MoRu2Ir2Al4 (P3m1), +3% uniaxial strain along [0001] by DFT-PBEsol → calculated bandgap energy 0.00 eV
cubic CdIn4MgO8 (F-43m, No. 216) by r²SCAN+rVV10 → calculated bandgap energy 1.97 eV
cubic ILi, pressurized to 2 GPa by DFT-PBEsol → calculated bandgap energy 4.31 eV; vs observed: ILi (rock salt, Fm-3m) at ambient pressure: band gap = 6.1 eV (mostly low-temperature values)
Se2Zr, 2D form by DFT-PBEsol → calculated bandgap energy 0.32 eV
orthorhombic SiTi (Cmmm, No. 65), -1.2% uniaxial strain parallel to [001] by DFT-PBEsol → calculated bandgap energy 0.00 eV; vs observed: unstrained SiTi (Pnma): band gap = 0 eV (metallic, no gap)
trigonal C4Si3Sn (P3m1, No. 156) by RPBE+D3(BJ) → calculated bandgap energy 1.23 eV
Y2Sc3In2N7 (R3m) by DFT-PBEsol → calculated bandgap energy 0.79 eV
rhombohedral HgMgSeTe (R3m, No. 160) by AM05 → calculated bandgap energy 0.25 eV
trigonal Al2GaSb3 (P3m1, No. 156), -1.2% uniaxial strain parallel to [0001] by HSE06@PBE → calculated bandgap energy 0.85 eV
tausonite (O3SrTi), biaxial ε_∥ = +3%, (001) plane by GW (G0W0@LDA) → calculated bandgap energy 3.16 eV; vs observed: unstrained O3SrTi (Pm-3m): band gap = 3.2 eV (powder, photoelectrochemical photocurrent spectrum)
tetragonal Au2GeS4Zn (I-42m, No. 121) by DFT-PBEsol → calculated bandgap energy 0.00 eV
tungstenite (S2W) (P63/mmc, No. 194) by hybrid DFT (HSE06) → calculated bandgap energy 1.58 eV; vs observed: band gap = 1.4 eV (2H, bulk, indirect)
In2Ga3As5 (R3m), on the lattice of In2Ga3Sb5 by optB88-vdW → calculated bandgap energy 0.00 eV; vs observed: Ga0.6In0.4As (alloy, F-43m): band gap = 0.9 eV (polycrystal, direct, n-type, extrapolated to 0 K, optical absorption)
wurtzite TeZn by PBE0 → calculated bandgap energy 2.67 eV; vs observed: TeZn (P63mc): band gap = 2.3 eV (nanostructure, micro-photoluminescence of single nanowires at room temperature)
tetragonal Ge3Si2Sn (I-4m2, No. 119), biaxial ε_∥ = +1.5%, (001) plane by PBE0 → calculated bandgap energy 1.23 eV
trigonal C5GeSi6 (P31m, No. 157), +1.5% uniaxial strain parallel to [11-20] by PBE+D3 → calculated bandgap energy 1.41 eV